First-principles data

Calculations on SrMgTe2 [R-3m] with DFT-PBEsol yield a B0 of 42 GPa. With DFT-PBEsol, we obtain for LuTiNO2 [I2_12_12_1] a calculated minimum direct energy gap of 1.613 eV. With r2SCAN+rVV10, we obtain for GaS (gallium(II) sulfide) [R3m] an average volume per atom of 21.5 Å3/atom. In experiments on GaS (P63/mmc), the volume is 21.57 Å³/atom (diffraction). Calculations on SrZn4S5 [C2/m] with MACE-MPA-0 (machine-learned potential) yield a lowest q = 0 optical phonon frequency ν_opt (minus sign if imaginary) of -97.68 cm-1. Calculations on TaTiB4 [Pmmm] (superlattice period 1 + 1) with MN12-L yield an electronic density of states near the Fermi level (within about 0.4 eV) of 0.232 states/eV per atom. With DFT (r2SCAN), we obtain for SrCaAg2Zn2Si4 [C222] a lowest q = 0 optical phonon frequency ν_opt (minus sign if imaginary) of 76.41 cm-1. Calculations on ZnCrF6 [R-3] (+2.4% axial strain along [0001] at fixed cross-section) with hybrid DFT (HSE06) yield a mean nearest-neighbour distance of 1.847 Å, a shortest bond length from F to its first coordination sphere of 1.819 Å and a d_max from F to its first coordination shell of 2.041 Å. Calculations on Ti6Ga2O [P-3m1] with HISS yield a calculated E_gap of 0.00 eV. Calculations on SrCu [R-3m] (-3% uniaxial strain along [0001]) with DFT-PBEsol yield a lowest q = 0 optical phonon frequency ν_opt (minus sign if imaginary) of 74.41 cm-1. With DFT (LDA), we obtain for Pb2SnSTe2 [P3m1] (under 1.5 GPa pressure) an average volume per atom of 28.1 Å3/atom. With DFT (r2SCAN), we obtain for Ca2Au3Ga [Pmm2] a lowest q = 0 optical phonon frequency ν_opt (minus sign if imaginary) of 47.18 cm-1. Calculations on NaRa2O6Br [Fm-3m] with hybrid DFT (HSE06) yield a calculated E_gap of 2.86 eV. Calculations on TiAlSb [P4/nmm] with hybrid DFT (HSE06) yield an average volume per atom of 19.2 Å3/atom. Calculations on Sr2AgO2Br [R-3m] with DFT-PBEsol (remark: without LO-TO splitting) yield a highest phonon wavenumber at q = 0 (without LO–TO splitting) of 545 cm-1. With PET-MAD-S 1.6 (machine-learned potential), we obtain for TaOsP [P-62m] a lowest q = 0 optical phonon frequency ν_opt (minus sign if imaginary) of 75.76 cm-1. Calculations on Mn4SSeTe2 [R3m] with PET-OMat-S (machine-learned potential) yield an average volume per atom of 27.6 Å3/atom. With WC, we obtain for KNa2CuO2 [I4/mmm] a calculated minimum direct energy gap of 2.091 eV. With HSE12s, we obtain for TaNbMo8 [Cmmm] an average volume per atom of 15.8 Å3/atom. With DFT (r2SCAN), we obtain for CuPt [P4/mmm] an average volume per atom of 13.5 Å3/atom. With DFT (LDA), we obtain for Ti2SiC [P4/mmm] (ε_[100] = +1%, uniaxial) a calculated E_gap of 0.00 eV. With r2SCAN+D4, we obtain for MgCdZn3S5 [R3m] (under biaxial strain of +2% in the (0001) plane, other dimensions fixed) a calculated E_gap of 2.26 eV. With DFT (r2SCAN), we obtain for Ba6NaCd2In3 [Immm] a calculated E_gap of 0.00 eV. With rMS-RPBEl, we obtain for Hf2ZrGa3Al6 [Fmmm] (under 6 GPa pressure) an electronic density of states near the Fermi level (within about 0.4 eV) of 0.303 states/eV per atom. Calculations on LiAgGa2Te4 [I-4] with PBEsol+D3(BJ) (remark: doubtful: it includes the strain energy of another functional's geometry) yield an E_form of -0.31 eV/atom. Calculations on TeSe3O12 [P2] with MACE-MPA-0 (machine-learned potential) yield an isotropic shear modulus μ (Hill approximation) of 39.72 GPa, an E_Hill of 101.2 GPa, a highest Γ-point phonon frequency of the simulation cell of 656.9 cm-1, an alloy formation enthalpy from the Pnna parent compounds TeO3 and SeO3 of 10.82 meV/atom, a polycrystalline Poisson's ratio ν (Hill average) of 0.273 and a vL (polycrystal) of 5.168 km s⁻¹. With optPBE-vdW, we obtain for ZrSSe [C2/m] a lowest q = 0 optical phonon frequency ν_opt (minus sign if imaginary) of 56.89 cm-1. Calculations on K2CdHgSb2 [P-6m2] with DFT (r2SCAN) (remark: without LO-TO splitting) yield a highest phonon wavenumber at q = 0 (without LO–TO splitting) of 165 cm-1. Calculations on GdSeF [P4/nmm] with PBEsol+U yield a largest atomic spin magnetic moment of 6.869 μ_B. Calculations on GaAl3P3N [Pmm2] with OFR2 yield an average volume per atom of 17.2 Å3/atom. With PET-OMat-S (machine-learned potential), we obtain for Nb3CuRh2 [C2/m] an average volume per atom of 15.7 Å3/atom. With DFT-PBEsol, we obtain for Cu2Ga3 [P-3m1] (+1.5% uniaxial strain along [0001]) a calculated E_gap of 0.00 eV. Calculations on VO2 (vanadium dioxide) [Fm-3m] with SCAN+rVV10 yield a total magnetic moment per atom of 0.33 Bohr magnetons per atom.